First-principles data

(11-20) 2H-Ge surface, H-capped slab of thickness 8.0 Å; DFT-PBEsol; calculated minimum vertical band gap 1.620 eV
ordered Zn0.75Cd0.25O in P-43m, No. 215; hybrid DFT (HSE06); calculated E_g 1.83 eV; vs experiment: Zn0.75Cd0.25O (alloy, P63mc): band gap 2.46 eV (film, near-band-edge luminescence)
(001) YSc2N3 surface in Immm, No. 71, film thickness 19.5 Å; DFT-PBE (remark: doubtful: it includes the strain energy of another functional's geometry); specific surface energy 2.83 J/m^2
TaSe2 in P63/mmc, sheet, 4 layers; LDA (VWN); calculated E_g 0.00 eV; vs experiment: bulk TaSe2 (2H, P63/mmc): band gap 0 eV (a metal, no gap)
ordered Al0.75In0.25 in I4/mmm, No. 139, Pb-on-In substitution, substitution level 1/9; DFT-PBE (remark: doubtful); electronic DOS in a window of about ±0.4 eV centered on the Fermi energy 0.391 states/eV per atom
ordered Zr0.5Ti0.5Si, film, in (100) orientation,, about 8 Å thick, orientation given in the ordered crystal's axes, with tantalum in place of the outermost titanium; hybrid DFT (HSE06) (remark: doubtful: this k-mesh is coarse for a metal); electron work function 3.75 eV
Ag2NiSn in P4/nmm; DFT (r2SCAN); formation energy from the elements 0.02 eV atom⁻¹
ordered PbHf0.5Ti0.5O3 in I4mm, No. 107, In-on-Pb substitution, substitution level 1/8; DFT-PBE; net spin magnetization integrated over the cell 1 μ_B; largest local magnetic moment (spin contribution) 0.179 μ_B
ordered Mg0.5Cd0.25Zn0.25S in Pm, No. 6, P-on-S substitution (next to 3 Mg and 1 Zn), substitution level 1/16; PW91 (remark: doubtful); net spin magnetization integrated over the cell 1 μ_B
ordered KMgSb0.75As0.25 in I4mm, No. 107; DFT-PBEsol; cell volume per atom 30.2 A^3/atom
alpha-quartz GeO2 in P3221, neutral O vacancy, 27-atom cell, Ge-rich; rSCAN (remark: doubtful: it includes the strain energy of another functional's geometry); energy of formation 0.68 eV
KLaC2O6 in Pmn2_1, No. 31; DFT-PBEsol; cell volume per atom 13.5 A^3/atom
Mn5Si3-type V5Si3, Mo-on-vanadium substitution (8-fold site), substitution level 1/20; DFT-PBE; lattice parameter a 7.129 Å; lattice parameter c 4.858 Å; ⟨d_NN⟩ (dopant site, 8-fold coordination) 2.518 Å; ΔV_atom/V_atom 0.852 %
MgZnO2 in P-6m2, neutral F interstitial, 32-atom cell, from the pure elements; RPBE (remark: doubtful: it includes the strain energy of another functional's geometry); energy of formation 0.07 eV
HfMoCN in P3m1, (11-20) surface, 7.4 Å film; DFT (LDA) (remark: doubtful: it includes the strain energy of another functional's geometry); specific surface energy 3.22 J/m^2
(10-10) HfMnGe surface in P-62m, No. 189, film thickness 22.6 Å; DFT (r2SCAN) (remark: doubtful: it includes the strain energy of another functional's geometry); specific surface energy 2.41 J/m^2
ordered GeTe0.75Se0.25 in R3m, No. 160; DFT (r2SCAN); hole eff. mass (directional harmonic avg.) 0.137 m0; VRH shear modulus G 23.09 GPa; modulus of elasticity (Hill average) 56.23 GPa; C11 89.80 GPa; C12 22.21 GPa; C13 21.28 GPa
fcc Rh, substitutional Pt, substitution level 1/27; DFT-PBEsol; electronic DOS in a window of about ±0.4 eV centered on the Fermi energy 1.359 states/eV per atom
ordered Hf0.5Ti0.5S0.5Se1.5 in P3m1, No. 156; PBE+D3(BJ); electronic DOS in a window of about ±0.4 eV centered on the Fermi energy 0.237 states/eV per atom
(11-20) In3As2Sb surface in P3m1, No. 156, film thickness 8.8 Å; DFT-PBEsol; E_vac − E_VBM 4.79 eV
BN in P-6m2, No. 187, Si-on-N substitution (site 1 of 2), substitution level 1/24; DFT (LDA) (remark: doubtful: it includes the strain energy of another functional's geometry); energy of substitution 8.87 eV
Na4ZrCO6 in C2, (100) surface, 4.7 Å film; DFT (LDA); E_vac − E_VBM 4.45 eV
ordered MoS1.5Se0.5 in P2_1/m, No. 11, two-dimensional crystal, layer count 1; DFT (LDA) (remark: doubtful); EA 4.62 eV
Ti6BSi2 in P-62m, No. 189; DFT-PBE; cell volume per atom 14.7 A^3/atom; vs experiment: volume 14.86 Å³/atom (diffraction)
(11-20) Al2GaP2As surface in P3m1, No. 156, film thickness 7.8 Å; optB88-vdW; calculated minimum vertical band gap 1.574 eV
ZnSiO3 in C2/m, (001) surface, 11.0 Å film; WC; E_vac − E_VBM 7.69 eV
WReO6 in P4/mmm, No. 123, neutral O vacancy defect (next to 1 Re and 1 W), supercell of 32 atoms; DFT-PBEsol; electronic DOS in a window of about ±0.4 eV centered on the Fermi energy 0.250 states/eV per atom
(100) CoNiCu surface in Imm2, No. 44, film thickness 6.1 Å; DFT-PBEsol; magnetic moment per atom 0.81 μB per atom
(010) NbW2MoSi8 surface in Cmmm, No. 65, film thickness 7.9 Å; DFT-PBE; electronic DOS in a window of about ±0.2 eV centered on the Fermi energy 0.513 states/eV per atom
VOCl, S-on-Cl substitution in a sheet, x_S = 25%; DFT-PBE; electronic DOS in a window of about ±0.4 eV centered on the Fermi energy 0.643 states/eV per atom; spin polarization around the Fermi energy 95.14 %; net spin magnetization integrated over the cell 7 μ_B; largest local magnetic moment (spin contribution) 1.714 μ_B
NbO2 in P6_3/mmc, No. 194, two-dimensional crystal, 2L; DFT-PBE; electronic DOS in a window of about ±0.2 eV centered on the Fermi energy 0.691 states/eV per atom
GaSe in P-6m2, sheet, 2 layers; GLLB-SC; conduction-band effective mass 0.16 m0